Computed values

1. Cr$_2$Sc$_2$Ca$_3$As$_2$O$_5$ [I4/mmm, #139]: DFT-PBEsol E$_{form}$ -2.28 eV per atom
2. Ge2As2Te5 [P-3m1], +1.5% uniaxial strain along [0001]: hybrid DFT (HSE06) theoretical direct band gap 0.657 eV
3. V$_2$Hf$_2$SiGe [Cmmm, #65]: DFT (r2SCAN) E$_{form}$ -0.73 eV per atom
4. TiPt2S2Se4 [P3m1], at 1.5 GPa: MS-PBEl mean density of states in a window of roughly ±0.2 eV centred on E$_F$ 0.227 states/eV per atom
5. Sn3O4 [P21/c], +1.5% uniaxial strain along [001]: r²SCAN+rVV10 electron effective mass m* 0.54 m_e
6. Mo$_2$SnS$_3$Se$_3$ [P3m1, #156]: r²SCAN+D3(BJ) density ρ 5.737 g/cm^3, average nearest-neighbor distance 2.512 Å, cell length a 3.375 Å, c-axis lattice parameter 18.89 Å, average nearest-neighbor distance at the 6-coordinate Sn site 2.597 Å
7. ordered In$_{0.75}$Ga$_{0.25}$P [Amm2, #38], +0.75% (001) biaxial strain: HSE06@PBE theoretical VBM–CBM gap 1.23 eV [measured: In0.75Ga0.25P (P63mc): band gap 1.6 eV (nanostructure, 10 K, photoluminescence assigned to band-to-band emission)]
8. C$_{11}$H$_{17}$NO$_3$ [P1, #1]: rVV10 (remark: doubtful: the cell isn't fully relaxed) electron effective mass m* 4.93 m_e
9. NiSrTeO$_6$ [P312, #149]: LDA+U theoretical direct band gap 1.839 eV
10. PbTi$_5$ [Cmmm, #65]: DFT (r2SCAN) theoretical VBM–CBM gap 0.00 eV
11. Cr$_5$Ta$_3$ [Cmmm, #65]: PET-OMat-S (machine-learned potential) softest optical mode frequency at q = 0 (negative if unstable) 121.5 cm⁻¹
12. cubic perovskite TiCdO$_3$ [Pm$\bar{3}$m, #221]: DFT (LDA) (remark: doubtful: it includes the strain energy of another functional's geometry) ΔE (vs. Pna21 phase) 204.8 meV per atom
13. MgRb$_2$Cl$_2$Br$_2$ [I4/mmm, #139]: DFT (r2SCAN) volume 30.7 Å3/atom
14. VCu$_3$Se$_4$ [P$\bar{4}$3m, #215], optimized from a Cmm2 structure: hybrid DFT (HSE06) theoretical VBM–CBM gap 1.76 eV
15. Cu2Ti3O8 [C2/m]: DFT-PBEsol E$_{form}$ -2.28 eV per atom
16. Bi₂AlS₄Cl [C2/m, #12]: vdW-DF3-opt1 (remark: doubtful: it relaxed to a cell whose proportions differ from the given one's by over 8%) hole effective mass (harmonic mean over directions) 0.624 m_e
17. beta-PbO$_2$, +3% (001) biaxial strain: DFT (r2SCAN) theoretical VBM–CBM gap 0.00 eV [measured: unstrained PbO2 (β, P42/mnm): optical gap 1.7 eV]
18. Ge$_2$PbCl$_7$F [Cm, #8], using the Ge$_2$SnCl$_7$F cell parameters: r²SCAN+rVV10 hole effective mass (harmonic mean over directions) 1.471 m_e
19. Ti$_2$VSiC$_4$ [P3m1, #156]: hybrid DFT (HSE06) (remark: doubtful: it includes the strain energy of another functional's geometry) E$_{form}$ -0.15 eV per atom
20. SbSe$_2$ [C2/m, #12]: r²SCAN+D3(BJ) theoretical direct band gap 0.994 eV
21. Sn$_5$Ge$_{10}$Pb [P3m1, #156], +2% (0001) biaxial strain: DFT (r2SCAN) lattice strain Δd/d$_0$ of the (0001) planes -0.913 %
22. C$_5$H$_4$N$_2$O$_2$ [P2$_1$/m, #11], under uniaxial strain of -1% in the [010] direction: HSE06+D3 theoretical VBM–CBM gap 4.39 eV
23. GaSrSiH [P3m1, #156]: hybrid DFT (HSE06) (remark: without LO-TO splitting) top zone-centre optical mode 1151 cm⁻¹
24. NbMoTi6 [P4/mmm]: r²SCAN+rVV10 mean density of states in a window of roughly ±0.2 eV centred on E$_F$ 1.343 states/eV per atom